Q: What does PET-OMat-S (machine-learned potential) give for rhombohedral Mn3SO6 (R3)?
A: The volume is 10.5 Å3/atom.

Task: estimate the SevenNet-l3i5 (machine-learned potential) result for tetragonal strontium zirconium trioxide (P4mm).
Answer: volume 14.9 Å3/atom
Experimentally, SrZrO3 (Pnma) has a volume of 13.79 Å³/atom (diffraction).

Q: What does CHGNet 0.3.0 (machine-learned potential) give for rhombohedral InGaSc2N4 (R3m)?
A: The volume is 14.3 Å3/atom.

Q: What does PBEsol give for cubic yttrium zirconate (Fd-3m) (-0.8% biaxial strain in the (001) plane)?
A: The volume is 12.8 Å3/atom.

Q: What does PBEsol give for tetragonal GdAuSb2 (P4/nmm)?
A: The volume is 23.5 Å3/atom.

Task: estimate the PBEsol result for orthorhombic BaPbNiO3 (Imm2) (at 2.5 GPa).
Answer: volume 15.1 Å3/atom

Q: What does PBEsol give for orthorhombic HfZr2N3 (Immm) (+1% biaxial strain in the (100) plane)?
A: The volume is 11.8 Å3/atom.

Q: What does PET-OMat-S (machine-learned potential) give for trigonal ordered In0.5Ga0.5P (P3m1) (+0.8% biaxial strain in the (0001) plane)?
A: The volume is 24.0 Å3/atom.

Q: What does PBEsol give for tetragonal LaYAu2Bi4 (P4mm)?
A: The volume is 26.1 Å3/atom.

Task: estimate the PBEsol result for orthorhombic Mg2TlAlCl8 (Cmmm).
Answer: volume 25.8 Å3/atom

Q: What does LDA give for monoclinic InGaPAs (Pm)?
A: The volume is 23.5 Å3/atom.

Task: estimate the MACE-MPA-0 (machine-learned potential) result for GaAlAs2 (P3m1).
Answer: volume 23.6 Å3/atom

Task: estimate the r²SCAN+rVV10 result for rhombohedral ordered RuGe0.25Si0.75 (R3).
Answer: volume 13.3 Å3/atom

Task: estimate the PBE result for orthorhombic BaPbTi2O6 (Pmm2) (-3% biaxial strain in the (100) plane).
Answer: volume 13.4 Å3/atom

Task: estimate the LDA+U result for cubic lead(II) titanate (started as Pm-3m).
Answer: volume 11.9 Å3/atom
As measured, PbTiO3 (P4mm) has a volume of 12.62 Å³/atom (298 K, diffraction).

Task: estimate the EAM (force field) result for tetragonal TiWCo6 (P4/mmm).
Answer: volume 12.5 Å3/atom

Q: What does rigid-ion Morse (force field) give for rhombohedral ordered Mg0.4Zn0.6O (R3m) (-1.5% biaxial strain in the (11-20) plane)?
A: The volume is 11.7 Å3/atom.

Task: estimate the PET-OMAD-S (machine-learned potential) result for rhombohedral GaSc3O6 (R3) (+2% biaxial strain in the (0001) plane).
Answer: volume 11.3 Å3/atom

Q: What does rev-vdW-DF2 give for CdI2-type manganous iodide (at 6 GPa) (remark: not the ground state)?
A: The volume is 27.6 Å3/atom.

Task: estimate the PBEsol result for Rh6B2Sn5 (P-62m).
Answer: volume 16.0 Å3/atom
Experimentally, it has a volume of 15.92 Å³/atom (diffraction).

Task: estimate the MACE-MPA-0 (machine-learned potential) result for monoclinic In2TlAlSbAs3 (Cm).
Answer: volume 29.9 Å3/atom

Task: estimate the PET-OMat-S+D3(BJ) (machine-learned potential) result for trigonal CdHgZnS3 (P3m1).
Answer: volume 23.4 Å3/atom

Q: What does LDA give for ZrNCl (R-3m) (-3% biaxial strain in the (0001) plane)?
A: The volume is 15.9 Å3/atom.
When unstrained ZrNCl (R-3m) is measured, the volume is 17.29 Å³/atom (diffraction).

Q: What does PET-OMat-S (machine-learned potential) give for triclinic CdHgZn2S4 (P1) (Cm order with 54% unlike pairs)?
A: The volume is 23.2 Å3/atom.

Task: estimate the WC result for face-centered cubic gold.
Answer: volume 17.4 Å3/atom
When it is measured, the volume is 16.96 Å³/atom (diffraction).

Q: What does PET-OMat-S (machine-learned potential) give for trigonal Co2PCl (P3m1)?
A: The volume is 15.0 Å3/atom.

Task: estimate the PBEsol result for rhombohedral ordered K0.5Na0.5F (R-3m).
Answer: volume 15.4 Å3/atom

Task: estimate the PBEsol result for monoclinic Hf2VN3 (P2_1/m) (spins ferromagnetic).
Answer: volume 10.5 Å3/atom

Task: estimate the r2SCAN result for trigonal PbGe11 (P3m1).
Answer: volume 24.2 Å3/atom

Task: estimate the PBE result for monoclinic ordered Hf0.75Ti0.25N (C2/m) (-1.5% biaxial strain in the (010) plane).
Answer: volume 11.1 Å3/atom

Q: What does Tersoff (force field) give for Si5Ge3 (P-43m) (-2.4% biaxial strain in the (111) plane)?
A: The volume is 20.2 Å3/atom.

Q: What does PBE give for orthorhombic BaSrMn2O5 (Pmc2_1) (spins ferromagnetic)?
A: The volume is 13.8 Å3/atom.